{"compound": "Be4Te3Se", "space_group": "Amm2", "system": "(010) biaxial strain, ε = +1%", "method": "AM05", "strain energy [meV/atom]": 1.321, "mean biaxial stress (tension positive) [GPa]": 0.986}
{"compound": "intermetallic Ir6Cd3AlGa2", "space_group": "Cmmm", "method": "GGA-PBEsol", "average volume per atom [Å3/atom]": 15}
{"compound": "ZrSn2S3Se3", "space_group": "P3m1", "system": "(0001) biaxial strain, ε = +0.5%", "method": "HSE06+D3(BJ)", "average volume per atom [Å3/atom]": 23}
{"compound": "calcium strontium niobium oxide Ca3SrNb2O9", "space_group": "P-3m1", "method": "r²SCAN", "remark": "without LO-TO splitting", "top zone-centre optical mode [1/cm]": 886}
{"compound": "strontium calcium sulfide Sr4CaS5", "space_group": "I4/mmm", "method": "r²SCAN", "lowest zone-centre optic mode frequency (negative when imaginary) [1/cm]": 55.66, "average high-frequency dielectric constant": 4.331, "directionally averaged long-wavelength refractive index": 2.081, "n_e − n_o": 0.001}
{"compound": "Zr2VCN2", "space_group": "Cm", "method": "GGA-PBEsol", "remark": "without LO-TO splitting", "top zone-centre optical mode [1/cm]": 618}
{"compound": "intermetallic MgTaAu2", "space_group": "P4/mmm", "method": "r²SCAN", "in-plane ρλ product [10⁻¹⁶ Ω m²]": 6.878, "bulk resistivity × MFP, c direction [10⁻¹⁶ Ω m²]": 12.42}
{"compound": "AlB2As3", "space_group": "I-4m2", "method": "GGA-PBEsol", "remark": "without LO-TO splitting", "top zone-centre optical mode [1/cm]": 648}
{"compound": "palladium manganese oxide PdMnO2", "space_group": "R-3m", "system": "at the lattice parameters of PdCoO2", "method": "GGA-PBEsol", "magnetic moment per atom [μ_B/atom]": 0.5}
{"compound": "Ga7P3Bi2Sb2", "space_group": "R3m", "method": "PET-OMat-S (machine-learned potential)", "remark": "without LO-TO splitting", "top zone-centre optical mode [1/cm]": 334}
{"compound": "δ′-dititanium nitride", "method": "LDA", "lowest zone-centre optic mode frequency (negative when imaginary) [1/cm]": 221.6}
{"compound": "In6PSb5", "space_group": "C222", "system": "+6.75% shear strain between [100] and [010]", "method": "GAM", "remark": "without LO-TO splitting", "top zone-centre optical mode [1/cm]": 259}
{"compound": "intermetallic Rh2Co3Ni", "space_group": "C2/m", "method": "r2SCAN+rVV10", "magnetic moment per atom [μ_B/atom]": 1.4}
{"compound": "hcp elemental rhodium", "space_group": "P6_3/mmc", "method": "r²SCAN", "density of electronic states g(E) within roughly 0.2 eV on either side of the Fermi level [states/eV per atom]": 1.641, "Drude ħω_p (rms average over x, y and z) [eV]": 8.451, "in-plane Drude plasma frequency [eV]": 7.926, "Drude ħω_p (c-axis component) [eV]": 9.415, "direction-averaged resistivity scaling figure of merit (ρ_0λ) [10⁻¹⁶ Ω m²]": 3.692, "in-plane ρλ product [10⁻¹⁶ Ω m²]": 4.529, "measured": "Rh (Fm-3m): plasma energy = 4.16 eV (from infrared Drude fit, optical), plasma energy = 5.19 eV (from infrared Drude fit, optical), product of resistivity and mean free path = 4.5 10⁻¹⁶ Ω m² (film, by Fuchs' model, Fuchs-Sondheimer fit of resistivity against thickness)"}
{"compound": "Hf2S3Se", "space_group": "Pm", "method": "HSE06+D3", "average volume per atom [Å3/atom]": 23}
{"compound": "intermetallic BaAuIn5", "space_group": "P4/mmm", "method": "GGA-PBEsol", "lowest zone-centre optic mode frequency (negative when imaginary) [1/cm]": 43.82, "phonon-limited in-plane resistivity ρ_ab at room temperature [μΩ-cm]": 27.32, "phonon resistivity ρ_ph parallel to c at room temperature [μΩ-cm]": 39.80, "e-ph coupling constant": 0.777, "conduction-electron mean free path at room temperature [nm]": 5.341}
{"compound": "Ta4GeC2P", "space_group": "P-6m2", "method": "GGA-PBEsol", "remark": "without LO-TO splitting", "top zone-centre optical mode [1/cm]": 653}
{"compound": "Zn2TiSe2S2", "space_group": "Fmm2", "method": "r²SCAN", "computed minimum vertical band gap [eV]": 1.631}
{"compound": "ZnSc4As4S", "space_group": "R3m", "method": "r²SCAN", "CBM effective mass [m0]": 3.95}
{"compound": "Ga3AsSb2", "space_group": "P3m1", "system": "pressure: 2 GPa", "method": "HISS+SOC", "remark": "doubtful", "computed minimum vertical band gap [eV]": 0.201}
{"compound": "intermetallic TaSn", "space_group": "P2_13", "method": "HSE", "average volume per atom [Å3/atom]": 20}
{"compound": "Pb2SnSSe2", "space_group": "P-3m1", "system": "+1% biaxial strain in the (10-10) plane", "method": "vdW-DF2", "average volume per atom [Å3/atom]": 32}
{"compound": "RbAsCl2F2", "space_group": "C2", "method": "r²SCAN", "highest Γ-point phonon frequency of the simulation cell [1/cm]": 667.8}
{"compound": "SO2 (sulfurous anhydride)", "space_group": "Aea2", "system": "pressure: 2 GPa", "method": "BEEF-vdW", "lowest zone-centre optic mode frequency (negative when imaginary) [1/cm]": 65.99}